Simulation summary

DFT-LDA gives CaMnBi2 (space group P4/nmm) (remark: not the ground state) a density of states within about 0.2 eV of the Fermi level of 0.726 states/eV per atom, a spin polarisation near the Fermi level of -13.63 % and a largest spin moment on one atom of 3.343 μB. In the lab, CaMnBi2 (P4/nmm) shows an ordered moment of 3.73 μB (for Mn, at 10 K, by neutron diffraction, on a powder).
SevenNet-0 (machine-learned potential) predicts that Ta3Hf2CrSb2 (space group Pm) has an energy of formation of 0.0 eV/atom.
GGA-PBEsol predicts that DyAlO3 (space group R-3c) (lattice fixed to that of PrAlO3) has a calculated band gap of 0.0 eV.
GGA-PBE predicts that TiCu2Al (space group P4/mmm) has a volume of 14 Å³/atom. As measured, TiCu2Al (Fm-3m) has a volume of 13.66 Å³/atom (diffraction).
r²SCAN gives W3Mo (space group R-3m) ((0001) in-plane biaxial strain of +2%) a calculated band gap of 0.0 eV.
SevenNet-0 (machine-learned potential) predicts that HfZrTiO6 (space group P3m1) (remark: without LO-TO splitting) has a top optical phonon of 615 cm-1.
HSE06@PBE gives SnSi3C4 (space group P3m1) ((0001) in-plane biaxial strain of +1.5%) a calculated band gap of 2.1 eV.
rev-vdW-DF2 gives MoPI (space group P-6m2) a density of states within about 0.2 eV of the Fermi level of 0.820 states/eV per atom, a spin polarisation near the Fermi level of 54.51 % and a largest spin moment on one atom of 1.526 μB.
vdW-DF-C09 predicts that Co2PtNi (space group Cmmm) ([001] axis strained uniaxially by -2.25%) has a density of states within about 0.2 eV of the Fermi level of 1.080 states/eV per atom, a mean Fermi velocity of 3.299 10⁵ m/s, a spin polarisation near the Fermi level of -64.28 % and a largest spin moment on one atom of 1.620 μB.
GW (G₀W₀@PBE) predicts that InAlN2 (space group P3m1) has a calculated smallest direct gap of 1.712 eV. As measured, Al0.5In0.5N (alloy, wurtzite, P63mc) has an optical gap of 2.56 eV (film, sputtered on sapphire, degenerate n-type 10^20-10^21 cm-3, Burstein-Moss shifted).
r²SCAN predicts that Ca3BN2Br3 (space group R32) (+2% biaxial strain in the (0001) plane) has a lattice constant a of 16.34 Å, a lattice constant c of 11.85 Å, a density of 2.899 g/cm³, a mean distance to the nearest neighbour of 2.227 Å, a shortest distance from Ca to its first shell of neighbours of 2.313 Å and a longest distance from Ca to its first shell of neighbours of 2.370 Å.
r²SCAN+D3(BJ)-ATM gives Na4CuPdF8 (space group P-1) (+2.4% biaxial strain in (001), no Poisson relaxation) a largest spin moment on one atom of 0.761 μB.
rev-vdW-DF2 gives Sc2Ge2S5 (space group P-3m1) a calculated band gap of 0.9 eV.
GGA-PBE gives InGaAsSb (space group P3m1) a volume of 30 Å³/atom.
GFN1-xTB (tight binding) gives GaAl2As3 (space group Imm2) (remark: without LO-TO splitting) a top optical phonon of 332 cm-1.
GGA-PBEsol gives GaAl3NSb3 (space group Cm) a density of 4.750 g/cm³, a mean distance to the nearest neighbour of 2.289 Å, a lattice constant a of 13.34 Å, a lattice constant b of 3.972 Å, a lattice constant c of 7.123 Å and a β of the conventional cell of 100.9 °.
SevenNet-0 (machine-learned potential) predicts that Sc3AlO6 (space group R3) has an elastic constant C44 of 88.91 GPa, a Poisson's ratio (Hill average) of 0.298, a longitudinal speed of sound in a polycrystal of 8.724 km/s, a transverse speed of sound in a polycrystal of 4.679 km/s and an elastic Debye temperature of 697.9 K.
GGA-PBEsol predicts that NbN (space group P63/mmc) (on the lattice of HfN) has a density of states within about 0.2 eV of the Fermi level of 0.310 states/eV per atom.
r²SCAN gives Sb4Se3SI4 (space group Pm) (under uniaxial strain of +2% in the [100] direction, other dimensions fixed) (remark: doubtful: it includes the strain energy of another functional's geometry) an energy relative to the unstrained cell of -6.525 meV/atom.
DFT-LDA gives Cu2InAlO4 (space group C2/m) ([010] axis strained uniaxially by -1.6%) a lattice constant a of 11.44 Å, a lattice constant b of 2.974 Å, a lattice constant c of 5.401 Å, a density of 6.078 g/cm³, a mean distance to the nearest neighbour of 1.868 Å and a shortest distance from O to its first shell of neighbours of 1.819 Å.
GGA-PBEsol predicts that Zr4TiN5 (space group R-3m) has a volume of 11 Å³/atom.
SevenNet-0 (machine-learned potential) gives NbZrCN (space group R3m) a volume of 12 Å³/atom.
HSE gives a two-dimensional structure of TlBr a calculated smallest direct gap of 3.806 eV.
GGA-PBEsol gives Nb5Mo3 (space group R32) a density of 9.170 g/cm³, a mean distance to the nearest neighbour of 2.632 Å, a lattice constant a of 7.357 Å, a lattice constant c of 8.719 Å and a mean distance from the Nb site to its first shell of neighbours of 2.950 Å.